DFT results

Calculations on NaLiTa2O6 [R3] with GGA-PBEsol yield an atomic volume of 11.2 Å³ per atom.

With GGA-PBE, we obtain for RhCo2Cu2B2 [Pbam] an atomic volume of 10.1 Å³ per atom.

With GGA-PBE, we obtain for tetragonal Fe8Ni4As5 [I4/m] an atomic volume of 12.5 Å³ per atom.

With GGA-PBEsol, we obtain for monoclinic ZrSnO4 [C2] ((001) in-plane biaxial strain of +0.5%) an atomic volume of 25.4 Å³ per atom.

Calculations on monoclinic Pd2Au3In2Sn3 [P2/m] with PET-OMat-S (machine-learned potential) (remark: doubtful: it relaxed to a cell whose proportions differ from the given one's by over 8%) yield an atomic volume of 21.9 Å³ per atom.

Calculations on tetragonal Hf3CrC2N2 [P4mm] with PET-OMat-S (machine-learned potential) yield an atomic volume of 11.6 Å³ per atom.

Calculations on monoclinic Ga5Al3As4Sb4 [Cm] (uniaxial [100] strain of +1%) with DFT-LDA yield an atomic volume of 25.2 Å³ per atom.

With PET-MAD-S 1.6+D3(BJ) (machine-learned potential), we obtain for rhombohedral Bi3SbTe6 [R3m] ((0001) in-plane biaxial strain of -2%) an atomic volume of 33.7 Å³ per atom.

With GGA-PBE, we obtain for rhombohedral Zn2HfSnO6 [R3] (uniaxial [0001] strain of -1%) an atomic volume of 11.8 Å³ per atom.

Calculations on gamma-titanium aluminide with AM05 yield an atomic volume of 15.8 Å³ per atom.

With r²SCAN, we obtain for cubic beryllium sulfate (BeSO4) [F-43m] an atomic volume of 14.8 Å³ per atom. As measured, BeSO4 (I-4) has a volume of 11.59 Å³/atom (diffraction).

With SevenNet-0+D3(BJ) (machine-learned potential), we obtain for trigonal Sn2SSe3 [P3m1] (under 3 GPa pressure) an atomic volume of 22.6 Å³ per atom.

Calculations on trigonal W2Mo2Se7Te [P3m1] with GFN1-xTB (tight binding) yield an atomic volume of 19.3 Å³ per atom.

With PET-OMat-S (machine-learned potential), we obtain for Cd2Mg3O5 [I-4m2] an atomic volume of 14.0 Å³ per atom.

With DFT-LDA, we obtain for rhombohedral GaInAsSb [R3m] (uniaxial [0001] strain of +4.5%) an atomic volume of 28.4 Å³ per atom.

Calculations on orthorhombic Mn2Ga4O9 [Pbam] with PBE+U yield an atomic volume of 13.5 Å³ per atom.